Calculated properties

## orthorhombic Ca2Rh2Al (Immm)
DFT-r2SCAN results
V/N: 20.4 Å³/atom

## orthorhombic Mg3WN4 (Pnma)
DFT-r2SCAN results
V/N: 13.1 Å³/atom

## hexagonal Ir2CuB (P63/mmc)
DFT-r2SCAN results
V/N: 11.9 Å³/atom

## Nb3Ru (Fm-3m)
BEEF-vdW results
V/N: 16.9 Å³/atom

## monoclinic TiV2MoO10 (P21)
r²SCAN+U results
V/N: 15.3 Å³/atom

## cubic AuGaAl (F-43m)
DFT-r2SCAN results
V/N: 18.3 Å³/atom

## Rb2BeSiO4 (P63mc)
DFT-r2SCAN results
V/N: 14.1 Å³/atom

## Zr2C (P-3m1)
r²SCAN+rVV10 results
V/N: 17.4 Å³/atom

## VMoAl3Si (Pc)
DFT-PBEsol results
V/N: 14.4 Å³/atom

## hexagonal Th2Fe2Cl (P63/mmc)
DFT-r2SCAN results
V/N: 23.9 Å³/atom

## NaCrSnO4 (Pmc21)
DFT-r2SCAN results
V/N: 11.0 Å³/atom

## cubic TiNiZn2 (F-43m)
DFT-r2SCAN results
V/N: 13.1 Å³/atom

## rhombohedral In14Ga13As2P27 (R3)
r²SCANh results
V/N: 23.1 Å³/atom

## pyrochlore Mn2Sc2O7
DFT-r2SCAN results
V/N: 10.0 Å³/atom

## orthorhombic Mg7Pt23Au4 (Cmmm)
DFT-r2SCAN results
V/N: 15.5 Å³/atom

## monoclinic SrCa14Eu(O2)16 (Cm)
DFT-r2SCAN results
V/N: 12.2 Å³/atom

## hexagonal Ir2B (P63/mmc)
DFT-r2SCAN results
V/N: 11.8 Å³/atom

## hexagonal AgCuGa2O4 (P-6m2)
DFT-HSE06 results
V/N: 11.5 Å³/atom

## monoclinic Mg16TcSb7N24 (Pm)
HSEsol results
V/N: 13.1 Å³/atom

## orthorhombic V2Mo2O11 (Pmn21)
DFT-r2SCAN results
V/N: 13.4 Å³/atom

## trigonal Na2La7 (P-3m1)
r²SCAN+rVV10 results
V/N: 37.8 Å³/atom

## rhombohedral CsInB2N2 (R-3m)
r²SCAN+rVV10 results
V/N: 23.7 Å³/atom

## 1T-GeS2 (P-3m1)
r²SCAN+rVV10 results
V/N: 19.8 Å³/atom
lab value: GeS2 (I-42d): volume 22.88 Å³/atom (diffraction)

## LiCa3Cu12O16 (Fm-3)
DFT-HSE06 results
V/N: 10.5 Å³/atom

## orthorhombic K2MgTe2 (Ibam)
r²SCAN+rVV10 results
V/N: 36.9 Å³/atom

## trigonal CuSb (P-3m1)
DFT-r2SCAN results
V/N: 22.0 Å³/atom

## Y4Zr3Ta4C8 (C2/m)
DFT-r2SCAN results
V/N: 16.1 Å³/atom

## CuTe (P3m1)
r²SCAN+rVV10 results
V/N: 23.3 Å³/atom
lab value: CuTe (Pmmn): volume 21.37 Å³/atom (diffraction)

## orthorhombic CoBeB (Pnma)
DFT-r2SCAN results
V/N: 7.4 Å³/atom

## tetragonal InBH4 (P42/nmc)
DFT-r2SCAN results
V/N: 12.8 Å³/atom

## pre-perovskite PbTiO3 (I4/m)
DFT-r2SCAN results
V/N: 14.7 Å³/atom
lab value: volume 14.65 Å³/atom (293 K, diffraction)

## CaNi35Zn44 (P-1)
DFT-r2SCAN results
V/N: 12.1 Å³/atom